DFT results

PBEsol+D3(BJ) gives 2H-carborundum ((0001) in-plane biaxial strain of +3%) a volume of 10.9 Å^3/atom. Measurements on unstrained SiC (P63mc) find a volume of 10.34 Å³/atom (diffraction).

PBEsol predicts that cubic tantalum monocarbide has a volume of 11.0 Å^3/atom. When it is measured, the volume is 11.04 Å³/atom (diffraction).

PBE+D3 predicts that CuAu-ordered Ga2PAs in P-4m2 has a volume of 22.2 Å^3/atom.

WC gives B6P in R-3m a volume of 8.7 Å^3/atom.